Computed values

PbI2, sheet, +1% biaxial strain in its plane
functional: LDA
directional harmonic mean hole mass ⟨1/m_h*⟩⁻¹: 0.971 mₑ

Cr2TaNbC4 (space group Imma), Imma order with 62% unlike pairs
functional: GGA-PBEsol
remark: not the ground state
formation energy from the elements: -0.20 eV atom⁻¹

WSeS (space group C2/m), C2/m order with 65% unlike pairs
functional: HSE06+D3
lattice constant a: 26.43 Å
cell parameter along the b axis: 3.204 Å
unit cell dimension c: 5.535 Å
theoretical density: 8.513 g/cm3
average distance from each atom to its closest neighbor: 2.429 Å
angle β between the conventional lattice vectors a and c: 100.9 degrees

Cu2SiSe4 (space group I-42m), +2.4% biaxial strain in the (110) plane, other dimensions held
functional: r²SCAN
electronic DOS in a window of about ±0.2 eV centered on the Fermi energy: 0.868 states/eV per atom
strain energy E_s: 7.505 meV/atom
average in-plane normal stress (+ tensile, − compressive): 2.266 GPa

Li7Mg5Ni4Ag2 (space group Cm), -0.5% biaxial strain in the (001) plane
functional: r²SCAN
electronic DOS in a window of about ±0.4 eV centered on the Fermi energy: 0.392 states/eV per atom
strain energy E_s: 0.258 meV/atom
average in-plane normal stress (+ tensile, − compressive): -0.537 GPa

InGaAl2BP5 (space group Cm)
functional: PET-OMAD-S (machine-learned potential)
formation energy from the elements: -0.31 eV atom⁻¹

NiZnC4N4 (space group P42/mcm), at 9 GPa
functional: GGA-PBEsol
average volume per atom: 13.4 Å³/atom

MgZrN2 (space group I41/amd)
functional: BEEF-vdW
elastic stiffness c13: 111.0 GPa
elastic stiffness c33: 250.1 GPa
elastic stiffness c44: 147.6 GPa
Poisson's ratio from the Hill-averaged bulk and shear moduli: 0.212
longitudinal sound velocity v_l (polycrystalline): 8.361 km s⁻¹
isotropic aggregate V_S: 5.054 km s⁻¹

Ge2Ga2Te5 (space group P-3m1), +1% biaxial strain in the (0001) plane
functional: r2SCAN+rVV10
lattice constant a: 4.125 Å
unit cell dimension c: 16.58 Å
theoretical density: 6.272 g/cm3
average distance from each atom to its closest neighbor: 2.826 Å
minimum first-shell coordination distance d_min of Ge: 2.892 Å
first-shell Ge bond distance (max.): 2.955 Å

ZrPtGe (space group Pnma), +1% biaxial strain in the (001) plane
functional: r²SCAN
first-shell Ge bond distance (max.): 2.917 Å
strain component in the direction normal to (001): -0.729 %

ordered Mg0.25Zn0.75Se (space group Cm)
functional: GGA-PBEsol
lowest zone-center optical phonon frequency (negative if imaginary): 49.85 cm⁻¹

Fe6CoSi (space group P4/mmm), +1.5% biaxial strain in the (110) plane
functional: r²SCAN
magnetization M: 2.06 Bohr magnetons per atom

Zr3Pt2Si4 (space group C2/m), +1.5% biaxial strain in the (010) plane, other dimensions held
functional: GGA-PBEsol
589 nm reflectivity: 53.22 %
optical constant n at 589 nm: 3.376
optical constant k at λ = 589 nm: 3.117
optical constant n at 193 nm: 1.949
optical constant k at λ = 193 nm: 2.517

GaBN2 (space group P3m1), +2% biaxial strain in the (0001) plane
functional: GGA-PBEsol
conduction-band effective mass: 0.35 mₑ

Ga3AlNAs3 (space group Pmm2)
functional: r²SCAN
formation energy from the elements: -0.42 eV atom⁻¹

MgSn2HgSe4 (space group Imma), Imma order with 62% unlike pairs
functional: rMS-RPBEl
electronic DOS in a window of about ±0.4 eV centered on the Fermi energy: 0.252 states/eV per atom

TlHF2 (space group R-3m)
functional: GGA-PBEsol
remark: doubtful; without LO-TO splitting
ω_max(Γ): 1680 cm⁻¹

magnetite (Fe3O4), -1% uniaxial strain along [110]
functional: MACE-MPA-0 (machine-learned potential)
average volume per atom: 11.5 Å³/atom
lab value: unstrained Fe3O4 (Fd-3m): volume 10.56 Å³/atom (diffraction)

BiOF (space group R-3m), at 3 GPa
functional: HSE06
calculated energy gap: 4.24 eV
lab value: BiOF (P4/nmm) at ambient pressure: band gap 3.4 eV

PtCuPTe2 (space group Cmc21)
functional: MACE-MPA-0 (machine-learned potential)
formation energy from the elements: -0.24 eV atom⁻¹

SiF4 (space group C2/c), -1% biaxial strain in the (001) plane
functional: r2SCAN+D3(BJ)
conduction-band effective mass: 0.62 mₑ

Cs2RbKCd4Sb4 (space group C2/m)
functional: TASK
calculated min. direct gap: 0.856 eV

HfV8Mo2W (space group P3m1)
functional: r²SCAN
lattice constant a: 5.008 Å
unit cell dimension c: 8.074 Å
theoretical density: 9.105 g/cm3
average distance from each atom to its closest neighbor: 2.605 Å
minimum first-shell coordination distance d_min of V: 2.450 Å
first-shell V bond distance (max.): 2.952 Å

ordered Ge0.5Si0.5O2 (space group P-421m), +1.6% biaxial strain in the (100) plane, other dimensions held
functional: GGA-PBEsol
strain energy E_s: 8.298 meV/atom
average in-plane normal stress (+ tensile, − compressive): 9.970 GPa

ZnNi2Br6 (space group P-31m), on the lattice of CdNi2Br6
functional: HLE16
conduction-band effective mass: 2.10 mₑ

H2CdF4 (space group C2/m), at 2.5 GPa
functional: GGA-PBEsol
average volume per atom: 10.0 Å³/atom

CS2 (space group P42/mnm), at 1.5 GPa
functional: HSE06+BSE
lowest direct exciton binding energy: 1.772 eV
lowest optically allowed excitonic transition energy: 1.982 eV

Pb2OSe (space group P4/nmm)
functional: LAK
directional harmonic mean hole mass ⟨1/m_h*⟩⁻¹: 0.830 mₑ

Fe2Au5Si (space group Pbam)
functional: GGA-PBEsol
remark: not the ground state
average volume per atom: 15.5 Å³/atom

Fe3As2O8 (space group P-1)
functional: PET-OMat-S (machine-learned potential)
average volume per atom: 13.4 Å³/atom

Ti2Mo5 (space group R-3m)
functional: MACE-MPA-0 (machine-learned potential)
lowest zone-center optical phonon frequency (negative if imaginary): 158.4 cm⁻¹

MnFe3CoNi (space group Pm), on the lattice of MnFe3PdNi
functional: GGA-PBEsol
average distance from each atom to its closest neighbor: 2.466 Å
mean bond length between the Co site and its 12 nearest neighbours: 2.548 Å